Calculated properties

[r2SCAN] Th2N2BrCl (P21/m), -3% biaxial strain in the (001) plane: lattice constant a = 7.135 Å, lattice constant b = 3.972 Å, lattice constant c = 8.360 Å, density = 8.514 g/cm³, mean distance to the nearest neighbour = 2.610 Å, shortest distance from Br to its first shell of neighbours = 3.263 Å
[PBE+D3(BJ)] hexagonal W3ReS8 (P-6m2), at 0.5 GPa: lattice constant a = 3.147 Å, lattice constant c = 23.95 Å, density = 8.033 g/cm³, mean distance to the nearest neighbour = 2.403 Å, mean distance from the W site to its 6 nearest neighbours = 2.406 Å
[PBE+U] orthorhombic Fe2Nb2O7 (Ima2): lattice constant a = 7.259 Å, lattice constant b = 11.06 Å, lattice constant c = 7.614 Å
[PBE] NiAs-type molybdenum mononitride, uniaxial strain ε = -1.5% along [1-100]: lattice constant a = 2.829 Å, lattice constant c = 5.697 Å, density = 9.160 g/cm³, mean distance to the nearest neighbour = 2.170 Å, shortest distance from N to its first shell of neighbours = 2.170 Å, longest distance from N to its first shell of neighbours = 2.175 Å [lab value: unstrained MoN (hexagonal): density = 9.2 g/cm³ (298 K)]
[PBEsol] rhombohedral ordered InTe0.5S0.5 (R-3m), at 2 GPa: lattice constant a = 4.130 Å, lattice constant c = 19.77 Å, density = 6.642 g/cm³, mean distance to the nearest neighbour = 2.850 Å, shortest distance from In to its first shell of neighbours = 2.799 Å, longest distance from In to its first shell of neighbours = 3.005 Å
[PBEsol] orthorhombic FeCoPtNi (Pmmm), ε_biax = -2.4% in the (010) plane: lattice constant a = 3.498 Å, lattice constant b = 3.709 Å, lattice constant c = 3.596 Å, density = 13.12 g/cm³, mean distance to the nearest neighbour = 2.508 Å, shortest distance from Co to its first shell of neighbours = 2.508 Å
[PBE] wurtzite zinc monoxide (P6_3mc), at 20 GPa: lattice constant a = 3.160 Å, lattice constant c = 5.099 Å, density = 6.130 g/cm³, mean distance to the nearest neighbour = 1.926 Å, shortest distance from Zn to its first shell of neighbours = 1.926 Å, longest distance from Zn to its first shell of neighbours = 1.932 Å [lab value: ZnO (P63mc) at ambient pressure: density = 5.66 g/cm³ (300 K); ZnO (wurtzite, P63mc) at ambient pressure: a = 3.25, c = 5.21 Å (300 K)]
[r2SCAN] orthorhombic In3GaAsSb3 (Amm2): lattice constant a = 4.478 Å, lattice constant b = 8.973 Å, lattice constant c = 12.70 Å, density = 5.561 g/cm³, mean distance to the nearest neighbour = 2.660 Å
[PBEsol] Y2C3 (I-43d), -1% uniaxial strain along [111]: lattice constant a = 8.141 Å, density = 5.266 g/cm³, mean distance to the nearest neighbour = 1.795 Å, shortest distance from C to its first shell of neighbours = 1.339 Å, longest distance from C to its first shell of neighbours = 1.339 Å, mean transverse strain = 0.395 % [lab value: Y2C3 (Pu2C3 type, I-43d): density = 5.09 g/cm³ (X-ray density; prepared at 70 kbar, 1300 C, X-ray diffraction); unstrained Y2C3 (I-43d): a = 8.226 Å (polycrystal, powder X-ray diffraction)]
[PBEsol] Li5Cl4Br (Immm), +1.2% biaxial strain in the (010) plane: lattice constant a = 3.672 Å, lattice constant b = 5.104 Å, lattice constant c = 18.38 Å, density = 2.472 g/cm³, mean distance to the nearest neighbour = 2.539 Å, shortest distance from Br to its first shell of neighbours = 2.552 Å
[LDA] cubic perovskite barium zirconium oxide, uniaxial strain ε = +0.8% along [111]: lattice constant a = 4.166 Å, density = 6.353 g/cm³, mean distance to the nearest neighbour = 2.253 Å, shortest distance from Ba to its first shell of neighbours = 2.936 Å, longest distance from Ba to its first shell of neighbours = 2.956 Å, mean transverse strain = -0.224 % [lab value: unstrained BaZrO3 (cubic, Pm-3m): density = 6.26 g/cm³ (theoretical density); unstrained BaZrO3 (perovskite, Pm-3m): a = 4.194 Å]
[PBE+D3(BJ)] orthorhombic HfZrGe2O8 (Pmm2), at 2 GPa: lattice constant a = 3.375 Å, lattice constant b = 3.490 Å, lattice constant c = 10.73 Å, density = 7.132 g/cm³, mean distance to the nearest neighbour = 1.948 Å, shortest distance from Ge to its first shell of neighbours = 1.896 Å
[LDA] orthorhombic NaGe3P3 (Pmc2_1): lattice constant a = 3.592 Å, lattice constant b = 8.177 Å, lattice constant c = 10.20 Å, density = 3.701 g/cm³, mean distance to the nearest neighbour = 2.410 Å [lab value: a = 3.628, b = 8.407, c = 10.332 Å (93 K, diffraction, on the paper's own axes)]
[r2SCAN] trigonal In6SbAs5 (P3m1), uniaxial strain ε = -1% along [0001]: lattice constant a = 4.384 Å, lattice constant c = 21.24 Å, density = 5.566 g/cm³, mean distance to the nearest neighbour = 2.647 Å, shortest distance from As to its first shell of neighbours = 2.620 Å, longest distance from As to its first shell of neighbours = 2.665 Å
[PBE] In2GaAsSb2 (Imm2), +1.5% uniaxial strain along [010]: lattice constant a = 4.481 Å, lattice constant b = 13.70 Å, lattice constant c = 6.285 Å, density = 5.319 g/cm³, mean distance to the nearest neighbour = 2.666 Å, shortest distance from Sb to its first shell of neighbours = 2.700 Å
[LDA] NiCo2Ge2 (P3m1): lattice constant a = 3.827 Å, lattice constant c = 4.792 Å, density = 8.792 g/cm³, mean distance to the nearest neighbour = 2.307 Å